DFT results

* Cr2VC2 (Cmcm), NM calculation: r2SCAN average volume per atom 9.1 Å^3/atom; vs experimental value: Cr2VC2 (Cmcm): volume 9.27 Å³/atom (diffraction)
* FeCoK3O5 (P1): r2SCAN+U average volume per atom 17.8 Å^3/atom
* Mn4OS3 (R3m): PBE calculated band-gap energy 0.65 eV
* CeSnF7 (P21): r2SCAN+U (remark: the magnetic order is undecided) maximum local magnetic moment 0.94 μ_B, spontaneous magnetization 0.08 T, FM stabilisation energy against the most favourable competing order -1 meV per magnetic atom
* SnK2Br6 (P2_1): PBEsol average volume per atom 34.1 Å^3/atom
* ScFeCs2O4 (C2): r2SCAN+U calculated min. direct gap 3.78 eV
* CuBS2 (C222): r2SCAN ion-clamped dielectric constant (r²SCAN) 7.88
* BiTlCs2Br6 (C2/m): r2SCAN ρ_calc 4.60 g/cm³, E_compound − E_competing phases 22 meV/atom, cohesive energy of the solid 2.75 eV atom⁻¹
* Cr2MnO6 (P2_1): r2SCAN+U maximum local magnetic moment 2.72 μ_B, spontaneous magnetization 0.97 T, absolute spin polarisation at the Fermi level 100 %, FM stabilisation energy against the most favourable competing order 12.5 meV per magnetic atom
* ScHfPt2In (P42/mnm): r2SCAN average volume per atom 19.1 Å^3/atom
* ScRhSi2 (Pnma): r2SCAN ρ_calc 5.61 g/cm³, E_compound − E_competing phases -40 meV/atom, cohesive energy of the solid 5.65 eV atom⁻¹, electronic density of states at the Fermi level N(E_F) 0.17 per eV per atom; vs experimental value: density 5.62 g/cm³ (ordered YZn3 type, from lattice constants, X-ray diffraction)
* NaPa(AsO4)2 (C2/m): r2SCAN magnetization M 0.00 Bohr magnetons per atom